First-principles data

| Formula | Symmetry | System | Theory | Remark | Result | expt. |
|---|---|---|---|---|---|---|
| Cs2NaRhF6 | Fm-3m | - | r2SCAN+rVV10 | - | shear modulus 25 GPa; Young's modulus 65 GPa | - |
| LiAg3Au3 | No. 176 | (21-30) slab | r²SCAN | - | work function 4.4 eV | - |
| ordered Ba0.5Sr0.5AuBi | No. 164 | - | r2SCAN+rVV10 | - | volume 31 Å³/atom | - |
| hafnium tin carbide MAX phase | No. 194 | - | GGA-PBEsol | - | magnetic moment 0.0 μB/atom | - |
| CsCl-type thorium monotelluride | - | - | r2SCAN+rVV10 | - | bulk modulus 91 GPa | bulk modulus = 102 GPa (high-pressure X-ray diffraction) |
| Sr3TcO6 | P21/c | - | r²SCAN | the magnetic order is undecided | magnetic moment 0.1 μB/atom | - |
| Bi12AlO20 | I23 | (211) surface | r²SCAN | - | surface energy 0.5 J/m2 | - |
| ReMn2B | Cmcm | - | r²SCAN | - | bulk modulus 202 GPa | - |